According to PET-MAD-S 1.6 (machine-learned potential), Cu2HgSbS4 [#121] has a lowest zone-center optical phonon frequency (negative if imaginary) of 45.86 cm-1.

According to PBEsol, CsGeSb [#186] (in the CsSnSb lattice) has a G_VRH of 11.06 GPa, a polycrystalline Young's modulus (Hill) of 26.18 GPa, an elastic stiffness coefficient c11 of 28.33 GPa, an elastic stiffness coefficient c12 of 6.94 GPa, an elastic stiffness coefficient c13 of 5.66 GPa and an elastic stiffness coefficient c33 of 30.88 GPa.

According to PBEsol, ZrIn3Bi3Te8 [#166] has a bulk modulus of 33 GPa.

According to PBEsol, GaIn3As2Sb2 [#38] (-1% equibiaxial strain in (010)) has an average volume per atom of 29.5 A^3/atom.

At the AM05 level, NiCa3N3 [#63] (remark: doubtful: the smearing may have much effect on the result) shows a total magnetic moment per atom of 0.10 μ_B/atom.

At the HSE06 level, SnK2As2 [#72] (under uniaxial strain of -1.6% in the [010] direction) shows an average volume per atom of 34.0 A^3/atom.

According to PBEsol, Hf2CAs [#194] (in the Hf2CSb lattice) has an elastic stiffness coefficient c33 of 149.1 GPa, an elastic stiffness coefficient c44 of 78.63 GPa, an isotropic Poisson ratio (VRH) of 0.276, a polycrystalline longitudinal sound velocity of 4.095 km s⁻¹, a transverse acoustic velocity vT in polycrystalline form of 2.277 km s⁻¹ and a θD from elastic constants of 294.1 K.

According to r²SCAN, AlInPAs [#160] has a lattice constant a of 4.090 Å, a unit-cell edge length c of 40.18 Å, a density of 4.239 g/cm^3 and a mean distance to the closest neighbouring atom of 2.452 Å.

According to PBEsol, SrCaAg2F8 [I422] has an average volume per atom of 14.5 A^3/atom.

According to r²SCAN, ilmenite-type TiZnO3 (ε = +1% along [0001], all other strain components zero) has an orientationally averaged effective hole mass (harmonic average) of 1.437 mₑ, a strain energy per atom of 0.798 meV per atom and a tension-positive uniaxial stress of 2.694 GPa.

At the LDA level, Al2CuCoRh2Ti2 [#115] shows a bulk modulus of 203 GPa.

At the MS0 level, AlLaBi2O6 [#123] shows an average volume per atom of 14.4 A^3/atom.

At the r²SCAN level, Hg5Cu4Mn [#123] (-1.2% equibiaxial strain in (001)) shows an out-of-plane strain ε⊥ for the (001) orientation of 1.485 %.

At the r²SCAN+D3(BJ) level, trigonal BaSi2 [P-3m1] (-1.5% biaxial strain in the (11-20) plane) shows a calculated energy band gap of 0.00 eV. When unstrained BaSi2 (Pnma) is measured, the band gap is 1.3 eV.

According to PET-OMat-S+D3(BJ) (machine-learned potential), Ca2PbCl6 [P-31m] has a G_VRH of 8.87 GPa, a polycrystalline Young's modulus (Hill) of 22.70 GPa, an elastic stiffness coefficient c11 of 45.74 GPa, an elastic stiffness coefficient c12 of 13.23 GPa, an elastic stiffness coefficient c13 of 9.79 GPa and an elastic stiffness coefficient c33 of 16.84 GPa.

According to r²SCAN, VNbCaO6 [#8] has an absorption edge at α = 10 μm⁻¹ of 3.071 eV, a refractive index n (λ = 589 nm) of 2.408, a k at 589 nm of 0.000 and a refractive index n (λ = 193 nm) of 2.027.

At the PBEsol level, NiPdCoFe [#10] (+0.5% equibiaxial strain in (001)) shows a first-shell Ni bond distance (max.) of 2.624 Å and an out-of-plane strain ε⊥ for the (001) orientation of -0.292 %.

At the LDA level, NiCr4InSe8 [#216] (remark: doubtful: it includes the strain energy of another functional's geometry) shows an E_f of -0.31 eV per atom.

At the HSE06 level, Sc5Ge3 [#193] (-3% equibiaxial strain in (0001)) shows an average volume per atom of 19.2 A^3/atom.

At the HSE06 level, MnN [I4/mmm] (+2% biaxial strain in the (100) plane) shows a calculated energy band gap of 0.00 eV.

According to SOGGA, Al3Ag3Co2 [#123] has a total magnetic moment per atom of 0.11 μ_B/atom.

At the MACE-MPA-0 (machine-learned potential) level, Na2O [#186] shows an average volume per atom of 15.1 A^3/atom. When Na2O (Fm-3m) is measured, the volume is 14.25 Å³/atom (diffraction).

According to HSE06, Zr6RuIn2 [P-62m] has an elastic stiffness coefficient c33 of 165.4 GPa, an elastic stiffness coefficient c44 of 52.77 GPa, an isotropic Poisson ratio (VRH) of 0.325, a polycrystalline longitudinal sound velocity of 4.644 km s⁻¹, a transverse acoustic velocity vT in polycrystalline form of 2.364 km s⁻¹ and a θD from elastic constants of 282.0 K.

According to vdW-DF-C09, CsH [#221] (remark: doubtful) has an effective mass of electrons of 0.36 mₑ.

According to r²SCAN+rVV10, PtSeO4 [Cmcm] (at 7.5 GPa) has an effective mass of electrons of 0.54 mₑ.

At the HSE06 level, Ga4ScZr [#191] shows a bulk modulus of 81 GPa.

At the HSE06 level, Cu4Fe3Ni [P-4m2] shows a total magnetic moment per atom of 1.27 μ_B/atom.

At the PBEsol level, Au7PdCu [#162] shows an E_f of -0.03 eV per atom.

According to LDA, Cu2CaSiSSe3 [Cm] has an orientationally averaged effective hole mass (harmonic average) of 0.638 mₑ.

At the PBEsol+DMFT level, TiAlBr6 [R-3] shows a calculated energy band gap of 0.50 eV.

According to AM05, Zn4Cu3 [I4/mmm] has a calculated energy band gap of 0.00 eV.

According to PBEsol, Pd2Zr3Si4 [#12] has a N(E) within ~0.2 eV of EF of 0.370 states/eV per atom.